Compound & Space group & Case & Functional & Remark & Result & experiment \\
\hline
HfGeS3 & Pnma & - & r2SCAN+rVV10 & - & electron density of states mass 1.6 m_e; effective density of conduction states at 300 K 5.3e+19 per cm³; distance to the next conduction band 0.00 eV; hole mass 1.1 m_e; hole density of states mass 1.8 m_e; effective density of valence states at 300 K 6.3e+19 per cm³ & - \\
H-lanthanum orthoborate & P2_1/m & - & r2SCAN & - & hole mass (at 18° from the normal to the bc plane) 1.1 m_e; hole mass (along b) 1.1 m_e; hole mass (at 18° from c) 6.2 m_e & - \\
niobium germanide NbGe & P2_13 & - & r2SCAN & - & colour CIELAB (L*) 75; colour CIELAB (a*) 3; colour CIELAB (b*) 4; colour CIELAB (C*) 5 & - \\
Zr-Sn compound Zr3Sn & Cmcm & - & r2SCAN & - & formation energy -0.40 eV/atom & - \\
TiK2SeS2 & Cmcm & - & r2SCAN+rVV10 & - & quadrupole coupling size (Ti) 13.0 MHz; highest NQR line (Ti) 2.63 MHz; field gradient Vzz (Se) 1.21 ×10²¹ V/m²; field gradient's asymmetry (Se) 0.91; field gradient Vzz (S) -1.91 ×10²¹ V/m²; field gradient's asymmetry (S) 0.81 & - \\
scandium iron nickel carbide ScFe2NiC & P4/mmm & - & r2SCAN & - & nearest neighbours (Ni–C) 1.94 Å; nearest neighbours (Fe–C) 1.95 Å; nearest neighbours (Sc–Fe) 2.75 Å & - \\
vanadium indium germanide V6InGe & Pm-3 & - & r2SCAN & - & mean Bader basin volume (V) 12.9 Å³; mean Bader basin volume (In) 21.1 Å³; mean Bader basin volume (Ge) 20.1 Å³ & - \\
erbium ruthenate (Er2Ru2O7) & Fd-3m & - & r2SCAN & - & distance to the next valence band of its spin 0.02 eV & - \\
Ti6CoIr5 & Cmmm & - & r2SCAN & - & sizes of spin moments (with spin-orbit coupling, Co) 1.68 μB & - \\
RbSbS2O8 & R32 & - & r2SCAN & - & electrons per atom (filled shells, S 3p) 1.2; band centre from the valence band top (filled shells, S 3p) -6.47 eV; electrons per atom (filled shells, O 2p) 4.9; band centre from the valence band top (filled shells, O 2p) -3.34 eV & - \\
La-Rh-Ir compound La8Rh5Ir & I-4 & 193Ir Mössbauer spectrum & r2SCAN & - & isomer shift against Ir metal (Ir) 2.98 mm/s & - \\
thallium thulium yttrium sulfide Tl4TmY3S8 & R-3m & - & r2SCAN+rVV10 shifted to the HSE06 gap & 4f levels left out & theoretical onset above band gap 1.35 eV; onset of direct absorption at 10 per μm 3.74 eV; direct absorption at 589 nm 0.00 per μm; efficiency of an ideal solar cell 0.5 μm thick by direct absorption 1.2 % & - \\
NiCl2·2H2O & C2/m & - & r2SCAN+U+rVV10 & - & largest spin moment within a sphere 1.68 μB & - \\
Ca-Sn-Bi compound CaSn2Bi2 & R-3m & - & r2SCAN+rVV10 & - & mean Bader charge (Ca) 1.38 e; mean Bader charge (Sn) 0.27 e; mean Bader charge (Bi) -0.96 e & - \\
CaIn2Sb2 & R-3m & - & r2SCAN+rVV10 & - & mean Bader charge (Ca) 1.43 e; mean Bader charge (In) 0.41 e; mean Bader charge (Sb) -1.13 e & - \\
UCsO3Br & P2_1/m & - & r2SCAN+rVV10 & - & mean electron effective mass 21.00 m_e & - \\
thallium strontium iron oxide TlSr4Fe2O9 & Fmm2 & - & r2SCAN+U & - & mean Bader basin volume (Tl) 18.8 Å³; mean Bader basin volume (Sr) 15.9 Å³; mean Bader basin volume (Fe) 7.2 Å³; mean Bader basin volume (O) 13.6 Å³ & - \\
rubidium thorium molybdenum oxide Rb4ThMo4O16 & C2/c & - & r2SCAN & - & volume 17.9 Å³/atom & volume 17.84 Å³/atom (293 K, diffraction) \\
TiV2PtN & P4/mmm & - & r2SCAN & - & shear modulus 130 GPa; Young's modulus 325 GPa; Poisson ratio 0.25; density 9.36 g/cm³; hydrostatic bulk modulus 218 GPa; universal anisotropy index 0.12 & - \\
V-Fe-Ga compound V3FeGa2 & Cmmm & - & r2SCAN & - & electrons per atom (filled shells, V 3d) 4.0; band centre from the Fermi level (filled shells, V 3d) -1.82 eV; electrons per atom (filled shells, Fe 3d) 6.6; band centre from the Fermi level (filled shells, Fe 3d) -3.03 eV; electrons per atom (filled shells, Ga 4s) 1.1; band centre from the Fermi level (filled shells, Ga 4s) -7.44 eV & - \\
KYZnCl6 & P-31c & - & r2SCAN+rVV10 & - & distance to the next valence band 0.00 eV & - \\
Hf2CrB6 & P6/mmm & - & r2SCAN & - & log moment slope with log volume 1.39; hydrostatic bulk modulus 238 GPa & - \\
C16H12FNO3 & P-1 & - & r2SCAN+rVV10 shifted to the HSE06 gap & - & refractive index at long wavelengths 1.78; electronic permittivity 3.16; refractive index at 589 nm 1.83; birefringence at long wavelengths 0.218; birefringence at 589 nm 0.249; Abbe number 20 & - \\
CaCo2SiB & I4mm & - & r2SCAN & - & wavelength (dip in reflectance) 490 nm; reflectance (dip in reflectance) 33 % & - \\